LiMn3Pt4Sn4 [P-43m]; r2SCAN meta-GGA; calculated band gap: 0.00 eV
TiTaNbRh [P4mm]; r2SCAN meta-GGA; calculated band gap: 0.00 eV
ZrNiGe(11-20) surface [P63mc], film thickness 6.1 Å; r2SCAN+rVV10; calculated band gap: 0.00 eV
Rb2Te5 [C2/m]; DFT-LDA; calculated band gap: 0.32 eV
YCr6Ge6 [P6/mmm], (10-11) surface, 3.9 Å film; HSE06 hybrid DFT; calculated band gap: 0.00 eV [expt.: bulk YCr6Ge6 (P6/mmm): band gap = 0 eV (a metal, no gap)]
wolframite-type MgMoO4(010) surface, film thickness 11.4 Å; HSE06 hybrid DFT; calculated band gap: 4.32 eV [expt.: MgMoO4 (C2/m): optical gap = 4.97 eV (the energy at which the edge's Urbach tails converge, from 100 to 500 K, by optical absorption, on a single crystal)]
Ni4Au3(100) surface [I4/mmm], film thickness 4.1 Å; vdW-DF2; calculated band gap: 0.00 eV
MgPdF4(010) surface [Cmmm], film thickness 6.7 Å; HSE06 hybrid DFT (remark: doubtful); calculated band gap: 1.12 eV
Sc3GaO, (110) slab, around 13 Å in thickness, indices relative to the ordered structure's axes, outermost Sc exchanged for Bi; HSE06 hybrid DFT; calculated band gap: 0.00 eV
La2PtPd2 [Immm]; rev-vdW-DF2; calculated band gap: 0.00 eV
Al2W5 [R-3m]; HSEsol; calculated band gap: 0.00 eV
AlB2-type TaB2(11-20) surface [P6/mmm], film thickness 6.2 Å; r2SCAN meta-GGA; calculated band gap: 0.00 eV [expt.: bulk TaB2 (P6/mmm): band gap = 0 eV (metallic, no gap)]
WNi2(10-10) surface [P6/mmm], film thickness 10.5 Å; HISS; calculated band gap: 0.00 eV
Y4ZnGa3 [Imm2], (100) surface, 9.9 Å film; r2SCAN+rVV10; calculated band gap: 0.00 eV
Rb2Au2SeTe(010) surface [Amm2], film thickness 14.0 Å; HSEsol (remark: doubtful: the cells may differ in a second way, such as a distortion that only some of them made, so their differences needn't come from the stated change); calculated band gap: 2.50 eV
FrLuS2(11-20) surface [P63/mmc], film thickness 9.9 Å; HSE06 hybrid DFT; calculated band gap: 2.94 eV
Sr4SbTe2Cl [I4/mmm]; HSE06 hybrid DFT; calculated band gap: 1.78 eV
Fe7Si(100) surface [I4/mmm], film thickness 5.9 Å; HSE06 hybrid DFT; calculated band gap: 0.00 eV
V2MoFe(110) surface [Fm-3m], film thickness 6.2 Å; DFT (PBEsol); calculated band gap: 0.00 eV
La4SOSe4 [Amm2]; DFT-LDA; calculated band gap: 0.32 eV
YPdAuIn(110) surface [F-43m], film thickness 7.2 Å; r2SCAN+SOC; calculated band gap: 0.00 eV
Cd2HgSeTe2(010) surface [Cmc21], film thickness 3.9 Å; r2SCAN meta-GGA; calculated band gap: 1.78 eV
Ir3Rh5 [P4/mmm], (110) surface, 9.5 Å film; HSE06 hybrid DFT; calculated band gap: 0.00 eV
Cs5CuAs2(10-10) surface [R-3m], film thickness 5.3 Å; r2SCAN meta-GGA; calculated band gap: 0.00 eV